Computed values

| Compound | Symmetry | System | Theory | Result | experimental value |
|---|---|---|---|---|---|
| orthorhombic BaB2Se6 | No. 64 | - | DFT (PBE) | formation energy per atom -0.59 eV atom⁻¹ | - |
| orthorhombic SrMn2O4 | No. 40 | double counting: following, kelvin: 600 | PBEsol+DMFT at 600 K, paramagnetic | Eg (DMFT, paramagnetic) 1.8 eV; largest long-lived local moment of the paramagnet along a single axis from dynamical mean-field theory 3.9 Bohr magnetons; largest equal-time local moment ⟨m_z²⟩^(1/2) from dynamical mean-field theory (DMFT) 3.98 Bohr magnetons | - |
| MoIr2B2 | P63/mmc | - | r2SCAN meta-GGA | magnetic moment per atom 0.00 μB/atom | - |
| orthorhombic WRe3Co2B3 | No. 38 | - | r2SCAN meta-GGA | calculated E_gap 0.00 eV | - |
| orthorhombic SrLa2ON2 | No. 71 | - | HSE06 hybrid DFT | V/N 18.2 A^3/atom | - |
| tetragonal FeGa2Se4 | No. 111 | - | r2SCAN meta-GGA | degree of spin polarisation of a current flowing in the best direction 0.0 %; maximum altermagnetic spin splitting 0.00 eV; mean altermagnetic band splitting 0.000 eV | - |
| tetragonal bismuth chromite | No. 122 | - | r2SCAN+U | magnetic moment per atom 0.46 μB/atom | BiCrO3 (C2/c): saturation moment per atom = 0.01 μB (in a saturating field, approximate weak net moment of antiferromagnet, below 120 K) |
| orthorhombic CaCu2 | No. 74 | - | DFT (PBE) | magnetic moment per atom 0.00 μB/atom | - |
| tetragonal thallium indium ditelluride | No. 122 | - | HSE06 hybrid DFT | calculated lowest direct bandgap 2.26 eV | - |
| orthorhombic Ba2CdS3 | No. 36 | - | r2SCAN+rVV10 | V/N 28.2 A^3/atom | Ba2CdS3 (Pnma): volume = 27.77 Å³/atom (diffraction) |
| rhombohedral lanthanum tungsten nitride | - | - | r2SCAN meta-GGA | calculated E_gap 1.47 eV | band gap = 1.2 eV (powder) |
| monoclinic InAl3O6 | No. 11 | - | r2SCAN meta-GGA | magnetic moment per atom 0.00 μB/atom | - |
| cubic LuTiFeCo | No. 216 | - | r2SCAN meta-GGA | V/N 15.2 A^3/atom | - |
| rhombohedral Li2V5F12 | No. 148 | - | r2SCAN+U | V/N 12.4 A^3/atom | - |
| monoclinic LiLuW2O8 | No. 5 | - | r2SCANh | magnetic moment per atom 0.00 μB/atom | - |
| orthorhombic Ac2HfSe4S | No. 55 | - | HSE06 hybrid DFT | calculated lowest direct bandgap 0.80 eV | - |